DFT results

compound; symmetry; system; functional; remark; top optical phonon [cm-1]; observed
CuGdO2; #194; (0001) in-plane biaxial strain of -2%; rigid-ion Morse (force field); "doubtful: it relaxed to a cell whose proportions differ from the given one's by over 8%; without LO-TO splitting"; 785; -
AgCuBaGeS3Se; #1; same cell size and shape as SrCuAgGeS3Se; PBEsol; without LO-TO splitting; 396; -
SbAsO4; #88; -; PBEsol; without LO-TO splitting; 756; -
H5NBr2; Imm2; at 6 GPa; vdW-DF3-opt2; without LO-TO splitting; 3175; -
FeTa5; #123; (100) in-plane biaxial strain of +1.2%; EAM (force field); without LO-TO splitting; 200; -
B4 ZnO; -; (10-10) in-plane biaxial strain of -2%; LDA; without LO-TO splitting; 557; ZnO (P63mc): highest zone-centre phonon 552 cm⁻¹ (the silent B1 mode, at 10 K, by inelastic neutron scattering, on a single crystal)
SnHgCuNaSe4; #82; (110) in-plane biaxial strain of +1.2%; r2SCAN; without LO-TO splitting; 223; -
Cu2MgSnS4; I-42m; -; r2SCAN; without LO-TO splitting; 367; -
SnSrTe2; #8; -; PET-MAD-S 1.6 (machine-learned potential); without LO-TO splitting; 143; -
OsWV4; #65; -; r2SCAN; without LO-TO splitting; 349; -
Ga2MgGe2; #139; -; PBEsol; without LO-TO splitting; 264; -
ZnIrTiMg; #216; -; optPBE-vdW; without LO-TO splitting; 300; -